First-principles data

At the r2SCAN level, YAgSnS4 (space group Imma, No. 74) shows a hole polaron effective mass of 0.94 mₑ.

According to r2SCAN, recoil-free γ-ray resonance absorption by iridium-193 in HfRhIrGa (space group I-4m2, No. 119) has an Ir Mössbauer isomer shift with respect to iridium metal of 0.24 mm/s, a ΔEQ(Ir) of 1.52 mm/s, a principal EFG component Vzz at the Ir site of 9.86 ×10²¹ V/m² and an Ir-site field-gradient asymmetry parameter of 0.00.

According to r2SCAN+rVV10, antiperovskite K3AuO(100) on top of tetragonal Cu2ZnGeS4(001) has a work of separation of 1.30 J/m^2, a shortest interfacial contact distance of 1.89 Å and an interfacial dipole energy of -2.47 eV.

According to r2SCAN+rVV10, Y4ZnPTe2 (space group P2/m, No. 10) has a principal EFG component Vzz at the Zn site of -5.17 ×10²¹ V/m², a Zn-site field-gradient asymmetry parameter of 0.13, a size of the Zn NMR quadrupolar coupling CQ of 15.2 MHz, a maximum zinc nuclear quadrupole resonance (NQR) frequency of 4.56 MHz, a principal EFG component Vzz at the P site of 0.48 ×10²¹ V/m² and a P-site field-gradient asymmetry parameter of 0.30.

According to r2SCAN with HSE06 band edges, Nb on Hf's site in KHfS2F (space group P21/m) (in the growth that favours it most) has a formation energy (EF = Eg/2) of 0.59 eV.

According to r2SCAN, Rb2LiIrH6 (space group P-3m1, No. 164) has a principal EFG component Vzz at the Ir site of 0.168 ×10²¹ V/m², an Ir-site field-gradient asymmetry parameter of 0.00, a size of the Ir NMR quadrupolar coupling CQ of 3.31 MHz and a maximum iridium nuclear quadrupole resonance (NQR) frequency of 1.66 MHz.

According to r2SCAN+SOC, Mn2Pd3Zn (space group P2/m, No. 10) has a m_orb(Mn) for M ∥ [1 0 −0.70] of 0.011 μ_B and a Mn orbital moment for magnetization along the b axis of 0.011 μ_B.

At the r2SCAN+rVV10 level, I-42d MgSiAs2(001) on P-4m2 AlInP2(001) [zincblende (100)], fit 3 (remark: not checked against measurements) shows a CBO (MgSiAs2 − AlInP2) of -0.04 eV.

According to r2SCAN+rVV10, LaY2Bi2 (space group P4/mbm) has a principal EFG component Vzz at the La site of 9.79 ×10²¹ V/m², a La-site field-gradient asymmetry parameter of 0.00, a size of the La NMR quadrupolar coupling CQ of 48.8 MHz, a maximum lanthanum nuclear quadrupole resonance (NQR) frequency of 10.4 MHz, a principal EFG component Vzz at the Y site of 2.74 ×10²¹ V/m² and an Y-site field-gradient asymmetry parameter of 0.48.

At the r2SCAN+rVV10 level, recoil-free γ-ray resonance absorption by gold-197 in EuYAuTe3 (space group Cmcm, No. 63) shows a ΔEQ(Au) of 0.71 mm/s, a principal EFG component Vzz at the Au site of 6.35 ×10²¹ V/m² and an Au-site field-gradient asymmetry parameter of 0.61.

According to r2SCAN, recoil-free γ-ray resonance absorption by iridium-193 in CaIr4B4 (space group P4_2/n, No. 86) has a ΔEQ(Ir) of 2.14 mm/s, a principal EFG component Vzz at the Ir site of 12.9 ×10²¹ V/m² and an Ir-site field-gradient asymmetry parameter of 0.70.

According to r2SCAN, recoil-free γ-ray resonance absorption by iridium-193 in RhIr2Te6 (space group C2/m, No. 12) has a ΔEQ(Ir) of -1.72 mm/s, a principal EFG component Vzz at the Ir site of -10.4 ×10²¹ V/m² and an Ir-site field-gradient asymmetry parameter of 0.67.

According to r2SCAN, Ti3MnRu2 (space group P4/mmm, No. 123) has a TN of 1200 K, an energy width of the spin-wave spectrum of 505 meV, a spin-wave velocity vsw (maximum) of 34 km s⁻¹ and a lowest magnon velocity of 23 km s⁻¹.

At the r2SCAN level, PdPtBi2 (space group P-3m1, No. 164) shows a principal EFG component Vzz at the Pt site of -9.06 ×10²¹ V/m² and a Pt-site field-gradient asymmetry parameter of 0.00.

At the r2SCAN+rVV10 level, AuBi2Se (space group R-3m, No. 166) shows a principal EFG component Vzz at the Au site of -11.0 ×10²¹ V/m², an Au-site field-gradient asymmetry parameter of 0.00, a size of the Au NMR quadrupolar coupling CQ of 146 MHz and a maximum gold nuclear quadrupole resonance (NQR) frequency of 72.8 MHz.

According to r2SCAN+rVV10, Rb2USe2Br2 (space group I4/mmm, No. 139) has a mean Bader effective charge QB of Rb of 0.85 e, a mean Bader effective charge QB of U of 2.04 e, a mean Bader effective charge QB of Se of -1.11 e and a mean Bader effective charge QB of Br of -0.76 e.

At the G₀W₀@r2SCAN, plus r2SCAN's shift by spin-orbit coupling level, Rb2Cu2TiS4 (space group P4_2/mcm, No. 132) (structure from r2SCAN relaxation) shows a computed VBM–CBM gap of 2.97 eV. As measured, it has a band gap of 2.19 eV (optical absorption).

At the r2SCAN level, Mg2IrZn2 (space group C2/c, No. 15) shows a principal EFG component Vzz at the Ir site of 8.79 ×10²¹ V/m² and an Ir-site field-gradient asymmetry parameter of 0.63.

According to r2SCAN, K4OsO4 (space group I4/m, No. 87) has a size of the Os NMR quadrupolar coupling CQ of 637 MHz and a maximum osmium nuclear quadrupole resonance (NQR) frequency of 318 MHz.

According to r2SCAN+SOC, FeCo2 (space group Cmcm, No. 63) has a Fe orbital moment for magnetization along the c axis of 0.054 μ_B and a mL(Fe) with spins along the a direction of 0.054 μ_B.

At the r2SCAN+U level, MnInGaO4 (space group Imma, No. 74) shows a S_vib at 50 K of 7.0 J/(mol K).

According to r2SCAN+rVV10 with HSE06 band edges, Mn on Zn's site in Cd3ZnSe4 (space group P-43m) (in the growth that favours it most) has an E_f(q = +2, EF = E_VBM) of 0.68 eV, an E_f(q = +1, EF = E_VBM) of 0.09 eV and an E_f(q = 0, EF = E_VBM) of 0.04 eV.

According to r2SCAN, the 197Au Mössbauer spectrum of Y3AuGe3 (space group C2/m) has a ΔEQ(Au) of 1.39 mm/s, a principal EFG component Vzz at the Au site of 13.1 ×10²¹ V/m² and an Au-site field-gradient asymmetry parameter of 0.11.

At the r2SCAN+SOC level, PtN2S2 (space group C2/m, No. 12) shows a 900 K intrinsic carrier concentration of 8.2e+15 per cm³.